Simulation summary

According to GGA-PBEsol, Al1 Li1 Se4 Sn1 (I4̄, No. 82) has a formation energy of -0.72 eV per atom.
According to HSE06, Ag1 Ge2 H6 K1 (Pm, No. 6) has a formation energy of 0.07 eV per atom.
At the GGA-PBEsol level, Lu2 Nb1 O7 Sc1 (Cm, No. 8) shows a V/N of 15.1 Å3/atom.
According to MS-PBEl, Ga3 Hf2 (Cmcm, No. 63) has a V/N of 17.7 Å3/atom. Experimentally, Ga3 Hf2 (Fdd2) has a volume of 17.53 Å³/atom (diffraction).
At the r²SCAN level, VW2Si6 (Immm) (at 16 GPa) shows a lattice parameter a of 3.115 Å, a b of 7.650 Å, a c lattice constant of 9.313 Å, a density of 8.784 g/cc, an average nearest-neighbor distance ⟨dNN⟩ of 2.517 Å and a d_min(Si–first shell) of 2.503 Å.
According to GGA-PBEsol, Sc3UCo6Ge2 (P3m1) (+3% biaxial strain in the (0001) plane) has a V/N of 14.2 Å3/atom.
At the r²SCAN level, Fe1 Ge1 Pb1 (Pbcm, No. 57) shows a calculated electronic band gap of 0.00 eV.
According to GGA-PBEsol, manganese hexafluorotitanate (P1̄, No. 2) has a bulk modulus B of 12 GPa.
At the MACE-MPA-0 (machine-learned potential) level, Ge1 Pd1 Pt1 Si1 (P4mm, No. 99) shows a bulk modulus B of 146 GPa.
According to SCAN+rVV10, Co2 Ga1 Ge1 (Fm3̄m, No. 225) (ε_[111] = +2.25%, uniaxial) has a net magnetization of 0.37 μB per atom.
According to LDA, Au1 Ni2 Pd9 (P4/mmm, No. 123) has a D(E) averaged from about 0.4 eV below to about 0.4 eV above EF of 1.562 states/eV per atom, a degree of spin polarisation around EF of -26.43 % and a max. atomic spin moment ms of 0.750 Bohr magnetons.
At the HSE06+D3 level, C6H4ClNO2 (P-1) (remark: doubtful) shows a harmonic mean of the directional hole effective masses of 4.460 m_0.
At the GGA-PBEsol level, Pd3B2 (Imma) shows a formation energy of -0.02 eV per atom.
According to r²SCAN, Fe5 Ni1 Si2 (P4̄m2, No. 115) has a net magnetization of 1.46 μB per atom.
According to PBEsol+SOC, HfV2Se6 (C2/m) has a net magnetization of 0.24 μB per atom.
According to GGA-PBEsol, ordered BaAg₂In₁.₅Ga₀.₅ (P4̄m2, No. 115) (ε_[110] = -1%, uniaxial) has a V/N of 25.2 Å3/atom.
At the GGA-PBEsol level, N3 Ti4 (I4/mmm, No. 139) (external pressure of 2.5 GPa) shows a R(589 nm) of 55.77 %, a n(589 nm) of 2.725, a k (589 nm) of 3.282, a n(193 nm) of 2.018 and a k (193 nm) of 1.807.
According to r²SCAN, ordered Hf₀.₇₅Zr₀.₂₅S₁.₂₅Se₀.₇₅ (P3m1, No. 156) has a harmonic mean of the directional hole effective masses of 0.277 m_0.
According to HSE06, Cl1 Li1 O2 (Cmcm, No. 63) (remark: doubtful: it relaxed to a cell whose proportions differ from the given one's by over 8%) has a V/N of 14.9 Å3/atom. In experiments on Cl1 Li1 O2 (P42/ncm), the volume is 14.35 Å³/atom (293 K, diffraction).
At the HISS+SOC level, Sc4NiPd2Zn (R-3m) shows a D(E) averaged from about 0.2 eV below to about 0.2 eV above EF of 0.493 states/eV per atom.
At the LDA level, Al1 C1 Co1 Fe2 (P4/mmm, No. 123) (remark: doubtful) shows a bulk modulus B of 271 GPa.
At the SevenNet-0 (machine-learned potential) level, IrPd8 (I4/mmm) (remark: without LO-TO splitting) shows a highest phonon wavenumber at q = 0 (without LO–TO splitting) of 163 cm⁻¹.
At the GGA-PBEsol level, F6 Hg1 Zr1 (P3̄1c, No. 163) shows a formation energy of -2.85 eV per atom.
At the HSE06 level, Ge1 Si10 Sn3 (R3m, No. 160) shows a calculated minimum direct energy gap of 0.738 eV.
At the GGA-PBEsol level, copper germanium sulfide (Imm2, No. 44) shows a calculated electronic band gap of 0.00 eV. When Cu2GeS3 (Cc) is measured, the band gap is 1.65 eV (powder, 295 K, quantum-efficiency edge).
At the r²SCAN level, Cs2SeS2 (Cmc21) (-3% uniaxial strain along [001]) shows an effective mass of electrons of 0.61 m_0.
At the rigid-ion Morse (force field) level, Ba2 O3 Sr1 (Immm, No. 71) (Imm2 configuration) shows a V/N of 19.5 Å3/atom.
According to GGA-PBEsol, Mg3Pd4Cd2 (P-3m1) has a lowest optical-branch frequency at the BZ center (negative for an imaginary mode) of 52.07 cm⁻¹.
According to GGA-PBEsol, Ba1 Ga2 Se4 (Cccm, No. 66) (biaxial ε∥ = +0.75%, (010) plane) has a harmonic mean of the directional hole effective masses of 0.581 m_0, a strain energy per atom of 0.589 meV atom⁻¹ and a half-trace of the in-plane stress tensor (compression negative) of 0.458 GPa.
At the GGA-PBEsol level, corundum-type indium sulfide shows a harmonic mean of the directional hole effective masses of 0.672 m_0.
At the r2SCAN+rVV10 level, Ba1 Ca1 Mn1 O4 (I4mm, No. 107) (ε_[001] = +0.5%, uniaxial) shows a net magnetization of 0.00 μB per atom.
According to r2SCAN+rVV10, Nb1 Se2 Te2 W1 (P3m1, No. 156) (biaxial ε∥ = -0.5%, (0001) plane) has an out-of-plane strain ε⊥ for the (0001) orientation of 0.239 %.